Simulation summary

With DFT (PBE), we obtain for rock-salt LaAs [Fm-3m] an average volume per atom of 29.7 Å³/atom. As measured, LaAs (Fm-3m) has a volume of 29.09 Å³/atom (diffraction). Calculations on Bi2TeSSe [Pm] with MACE-MPA-0+D3(BJ) (machine-learned potential) yield an average volume per atom of 29.4 Å³/atom. With DFT (PBE), we obtain for a two-dimensional (2D) nanosheet of Na2InGa3O6 (remark: doubtful) an EA of 3.54 eV. With HSE06@PBE, we obtain for RbKS3 (100) [Cmc2_1] (7.4 Å film) a calculated E_g of 2.70 eV. With PET-MAD-S 1.6 (machine-learned potential), we obtain for Au2Ag7InSn2 [Amm2] an average volume per atom of 19.3 Å³/atom. Calculations on a Pb substitutional on Sb in dicopper antimonide [P4/nmm] (1 in 8) with DFT (PBEsol) yield a substitution energy of 0.47 eV. With r2SCAN meta-GGA, we obtain for a vanadium substitutional on Mo in TaNbMo2Al12 [Pmmm] (1 in 4) a substitution energy of -0.27 eV. Calculations on ditantalum boride [I4/mcm] with r2SCAN meta-GGA yield an a-axis lattice constant of 5.796 Å, a c-axis lattice parameter of 4.852 Å, a mass per unit volume of 15.19 g/cc, a ⟨d_NN⟩ of 2.461 Å and a mean bond length at the B site for 10-fold coordination of 2.468 Å. Experimentally, it has a = 5.78 Å (tetragonal) and a density of 15.18 g/cm³ (C16, tetragonal, calculated from the unit cell). With SevenNet-l3i5+D3(BJ) (machine-learned potential), we obtain for Bi2Sb2Se3TeS2 [Cm] a G_H of 15.11 GPa, an E_VRH of 39.01 GPa, a highest Γ-point phonon frequency of the simulation cell of 224.8 cm-1 and an excess enthalpy over a mechanical mixture of Cm Bi2Sb2Se3Te3 and Cm Bi2Sb2Se3S3 of -12.40 meV/atom. With r2SCAN meta-GGA, we obtain for a neutral W-on-Ta antisite (next to 4 Mo, 6 Ta and 4 W) in Ta3WMo2 [Amm2] (24-atom cell) (remark: doubtful: the result may have an error that comes from the set-up or the analysis) an average outward breathing displacement of the defect's nearest neighbours of -0.013 Å. With r2SCAN meta-GGA, we obtain for GaAl3As4 (010) [Cm] (8.0 Å film) an EA of 3.76 eV. Calculations on Ni2AgSn (110) [Fm-3m] (4.3 Å film) with DFT (PBEsol) yield a workfunction of 4.56 eV.